Task: estimate the DFT-PBEsol result for wurtzite MgO in P63mc (+3% biaxial strain in the (11-20) plane).
Answer: electron effective mass 0.33 m_e

Q: What does PET-MAD-S 1.6 (machine-learned potential) give for wurtzite zinc telluride (biaxial ε$_∥$ = -1.5%, (0001) plane)?
A: The volume is 27.9 Å³/atom.
As measured, unstrained ZnTe (P63mc) has a volume of 27.59 Å³/atom (diffraction).

Q: What does DFT-PBE give for YSc2In2N5 in R3m (remark: doubtful: it includes the strain energy of another functional's geometry)?
A: The formation energy is -0.94 eV/atom.

Q: What does GFN1-xTB (tight binding) give for Al4P2AsSb in Pmm2 (remark: without LO-TO splitting)?
A: The highest zone-center phonon is 409 cm-1.

Task: estimate the LAK result for Sc6NiTe2 in P-62m.
Answer: calculated band gap 0.00 eV
Measurements on Sc6NiTe2 (P-62m) find a band gap of 0 eV (a metal, no gap).

Q: What does GW (G0W0 from LDA) give for YScAlN3 in P3m1 (-1.2% uniaxial strain along [1-100])?
A: The calculated smallest direct gap is 2.349 eV.

Task: estimate the DFT-PBE result for GaScSi$_2$O$_7$ in C2.
Answer: calculated band gap 4.17 eV

Q: What does DFT-r2SCAN give for a free-standing 2D crystal of GePH$_6$F (remark: doubtful)?
A: The height between the outermost atoms is 3.166 Å and the lattice constant a is 5.195 Å.

Q: What does DFT-PBE give for ordered In$_{0.25}$Ga$_{0.75}$N in Pm (uniaxial [010] strain of +1%)?
A: The longest distance from Ga to its first shell of neighbours is 2.023 Å and the mean transverse strain is -0.241 %.

Q: What does AM05+U give for GdYN$_2$ in P$\bar{6}$m2 (15 GPa)?
A: The largest spin moment on one atom is 6.869 μB.

Task: estimate the GW (G0W0 from PBE) result for TiGeO$_4$ in Cmmm (biaxial ε$_∥$ = -1.6%, (001) plane).
Answer: calculated band gap 2.74 eV

Task: estimate the DFT-PBEsol result for wurtzite InN in P63mc (-0.75% biaxial strain in the (0001) plane).
Answer: energy relative to the unstrained cell 1.494 meV/atom and mean in-plane stress, positive in tension -1.925 GPa